{"compound": "Sn6SiO8", "space_group": "P63mc", "system": "+1% uniaxial strain along [0001]", "method": "HSE06@PBE", "theoretical smallest direct gap [eV]": 2.574}
{"compound": "TaVO5", "space_group": "Pm", "method": "HSE06+D3(BJ)", "theoretical smallest direct gap [eV]": 2.549}
{"compound": "WMoS3Se", "space_group": "Cm", "method": "HSE06@PBE", "theoretical smallest direct gap [eV]": 1.848}
{"compound": "ScGe2SbTe5", "space_group": "P3m1", "system": "pressure: 4 GPa", "method": "HSE", "remark": "doubtful: the step to a band edge, which was taken from another method's bands, may not hold here", "theoretical smallest direct gap [eV]": 0.371}
{"compound": "Janus SnSSe", "method": "LDA", "theoretical smallest direct gap [eV]": 0.980}
{"compound": "InGa3As4", "space_group": "P-4m2", "method": "SCAN", "theoretical smallest direct gap [eV]": 0.353, "expt.": "In0.25Ga0.75As (alloy, F-43m): band gap 1.18 eV (film, strained on GaAs, optical measurement)"}
{"compound": "HfZrS4", "space_group": "P-3m1", "method": "GW (G0W0 from PBE)", "theoretical smallest direct gap [eV]": 2.388}
{"compound": "Al4As3P", "space_group": "P-43m", "method": "r²SCAN", "theoretical smallest direct gap [eV]": 1.693}
{"compound": "Pb2ZrTiO6", "space_group": "P4mm", "method": "B3LYP", "theoretical smallest direct gap [eV]": 4.604}
{"compound": "LiInTe2", "space_group": "P-4m2", "method": "HSEsol", "theoretical smallest direct gap [eV]": 1.436, "expt.": "LiInTe2 (chalcopyrite, I-42d): band gap 1.46 eV"}
{"compound": "beta-germanium nitride", "system": "(0001)-plane biaxial strain: +1%", "method": "PBE0@PBE", "theoretical smallest direct gap [eV]": 3.635}
{"compound": "LaZnPO", "space_group": "P4/nmm", "system": "(100)-plane biaxial strain: -0.5%", "method": "HSE06@PBE", "theoretical smallest direct gap [eV]": 1.428, "expt.": "unstrained LaZnPO (P4/nmm): band gap 1.5 eV (approximate)"}
{"compound": "4H-silicon carbide", "space_group": "P63mc", "system": "(0001)-plane biaxial strain: -2.4%", "method": "PBE0", "theoretical smallest direct gap [eV]": 5.235, "expt.": "unstrained SiC (cubic, F-43m): smallest direct gap 6.0 eV (300 K)"}
{"compound": "cesium manganese iodide (CsMnI3)", "space_group": "P63/mmc", "system": "(0001) plane strained biaxially by +3%, remaining dimensions unchanged", "method": "HSE", "theoretical smallest direct gap [eV]": 4.002, "largest on-site spin moment [Bohr magnetons]": 4.523, "expt.": "unstrained CsMnI3 (P63/mmc): ordered moment 3.7 μB (powder, for Mn, neutron diffraction)"}
{"compound": "scandium nitride (ScN)", "space_group": "P63/mmc", "system": "(0001) plane strained biaxially by +1.5%, remaining dimensions unchanged", "method": "PBE0", "theoretical smallest direct gap [eV]": 3.000, "expt.": "unstrained ScN (rock-salt, Fm-3m): smallest direct gap 2.1 eV"}
{"compound": "Cs2SnI6", "space_group": "Fm-3m", "system": "+0.75% biaxial strain in the (001) plane", "method": "HSEsol", "theoretical smallest direct gap [eV]": 0.626}
{"compound": "MgZnF4", "space_group": "Cmmm", "method": "PBEsol+D3(BJ)", "theoretical smallest direct gap [eV]": 4.874}
{"compound": "InSc3N4", "space_group": "P-6m2", "system": "[11-20]–[0001] shear strain: +1.5%", "method": "HSE06+D3(BJ)-ATM", "theoretical smallest direct gap [eV]": 2.181}
{"compound": "Ba4OBr6", "space_group": "P63mc", "system": "ε_[0001] = -1.5%, uniaxial", "method": "GGA-PBE", "theoretical smallest direct gap [eV]": 4.254}
{"compound": "Ga2AlBN4", "space_group": "Pm", "system": "-3% biaxial strain in the (001) plane", "method": "HSE06@PBE", "theoretical smallest direct gap [eV]": 3.344}
{"compound": "InAl2N3", "space_group": "Cc", "system": "(010)-plane biaxial strain: +0.75%", "method": "GGA-PBEsol", "theoretical smallest direct gap [eV]": 1.995}
{"compound": "Cs4SnGeCl12", "space_group": "R-3m", "method": "HSE", "theoretical smallest direct gap [eV]": 3.708}
{"compound": "Cs2BaPbBr6", "space_group": "P4/mmm", "system": "constrained to the Cs2BaPbI6 lattice", "method": "HSE06@PBE", "theoretical smallest direct gap [eV]": 3.342}
{"compound": "SiO2", "space_group": "P6322", "system": "-1.2% biaxial strain in the (0001) plane", "method": "HSE06@PBE", "theoretical smallest direct gap [eV]": 7.345, "expt.": "unstrained SiO2 (P42/mnm): optical gap 8.75 eV (single crystal, 290 K, optical absorption threshold)"}